Simulation summary

HSE predicts that Cs2NaI (R-3m) has a computed electronic band gap of 0.0 eV.
r2SCAN+rVV10 predicts that Zr2N2ICl (Pmm2) (remark: or more) has an electron effective mass in the heaviest direction of 50 m₀.
r2SCAN+rVV10 gives ZnBeBr4 (I222) an average effective mass of the heavier carrier of 1.86 m₀ and an electron–hole mass asymmetry (larger mean mass divided by smaller) of 4.14.
r²SCAN gives HgSi2O4 (R-3m) a mean atomic volume of 18 Å³/atom.
HSE predicts that KSbSe2 (R-3m) has a computed E_g (direct) of 1.68 eV.
r²SCAN gives MgSc2S4 (P-3m1) a mean atomic volume of 22 Å³/atom. In experiments on MgSc2S4 (Fd-3m), the volume is 21.43 Å³/atom (diffraction).
HSE gives AgSbS2 (C2/c) a computed electronic band gap of 0.9 eV. Measurements on AgSbS2 (phase not stated) find a band gap of 1.72 eV.
r²SCAN gives OsOCl2 (Immm) a formation enthalpy of -0.8 eV/atom.
r²SCAN gives YCuZnSb2 (P3m1) a formation enthalpy of -0.5 eV/atom.
HSE predicts that Sc(CO3)F (Pmma) has a formation enthalpy of -2.7 eV/atom.
HSE predicts that MgHg2ZnS4 (I-42m) has a computed electronic band gap of 1.8 eV.
HSE gives La(CN2)F (Pmmm) a computed E_g (direct) of 4.53 eV and a crystal density of 3.19 g cm⁻³.
GGA-PBE gives CaTlGa (P63mc) a mean atomic volume of 26 Å³/atom.
HSE gives Cs2LaAcO4 (P-3m1) a computed E_g (direct) of 4.12 eV.
r²SCAN predicts that TcRuSi2 (Fm-3m) has a formation enthalpy of -0.5 eV/atom.
the tool for HSE06 with many-body dispersion gives Ba5Sb2Te5F6 (Cm) (scheme: MBD-FI, parts: layers) a HSE06 interlayer binding energy without van der Waals correction of 5.5 meV/Å^2.